Simulation summary

At the r2SCAN+rVV10 level, Ni$_{2}$CuSn (F-43m, No. 216) (at p = 4.5 GPa) shows a volume of 12.6 Å³/atom. As measured, Ni2CuSn (Fm-3m) at ambient pressure has a volume of 13.05 Å³/atom (diffraction).

At the DFT (PBE) level, PtCo$_{3}$GeSi$_{3}$ (Pm, No. 6) (remark: doubtful) shows a density of states within about 0.2 eV of the Fermi level of 0.330 states/eV per atom.

At the DFT-LDA level, RuCo$_{2}$PtAl$_{4}$ (Cmmm, No. 65) shows a volume of 12.2 Å³/atom.

At the SCAN level, VOF$_{3}$ (P-42$_{1}$m, No. 113) (remark: doubtful: it includes the strain energy of another functional's geometry) shows an energy relative to the Pnc2 structure of -94.98 meV/atom.

At the PBE0@PBE level, Te$_{2}$MoO$_{9}$ (Cmmm, No. 65) (at p = 5 GPa) shows a calculated smallest direct gap of 3.612 eV.

According to optB88-vdW, PbGe3S4 (Pm) has a hole mass (harmonic mean over directions) of 0.855 m_e.

At the DFT-LDA level, TiS$_{2}$ (Pca2$_{1}$, No. 29) (at the lattice parameters of HfS$_{2}$) shows a calculated smallest direct gap of 0.539 eV.

At the PBE+D4 level, CdO (P4$_{2}$/mnm, No. 136) (remark: doubtful) shows a shear modulus (Hill average) of 12.03 GPa, a Young's modulus (Hill average) of 34.44 GPa and a Poisson's ratio (Hill average) of 0.432.

According to r2SCAN meta-GGA, ordered Hf$_{0.75}$Zr$_{0.25}$N (Pm-3m, No. 221) has a bulk modulus of 285 GPa.

At the PBE+D3(BJ) level, NbSSe (P3m1) (+1.6% biaxial strain in the (0001) plane) shows a volume of 19.7 Å³/atom.

According to PBE+U, RbAgMnO$_{3}$ (Pna2$_{1}$, No. 33) has an energy of formation of -1.31 eV/atom.

At the SevenNet-l3i5 (machine-learned potential) level, HfGeO$_{4}$ (I-4m2, No. 119) shows a shear modulus (Hill average) of 55.44 GPa, a Young's modulus (Hill average) of 149.7 GPa, an elastic constant C11 of 283.7 GPa, an elastic constant C12 of 86.62 GPa, an elastic constant C13 of 130.2 GPa and an elastic constant C33 of 240.8 GPa.

According to DFT (PBE), ordered Ta$_{0.5}$Nb$_{0.5}$WSe$_{4}$ (Pm, No. 6) (remark: doubtful: it includes the strain energy of another functional's geometry) has an energy of formation of -0.38 eV/atom.

At the LAK level, ordered In$_{0.5}$Ga$_{0.5}$N (P4/mmm, No. 123) (at the lattice parameters of InScN$_{2}$) (remark: doubtful) shows a density of states within about 0.2 eV of the Fermi level of 0.081 states/eV per atom.

According to DFT-LDA, alpha-SnSe (Pnma, No. 62) has a volume of 25.1 Å³/atom. In the lab, SnSe (Fm-3m) shows a volume of 27.27 Å³/atom (diffraction).

According to DFT (PBEsol), a freestanding sheet of ordered In$_{0.5}$Ga$_{0.5}$Se (remark: doubtful) has an ionization energy of 5.88 eV.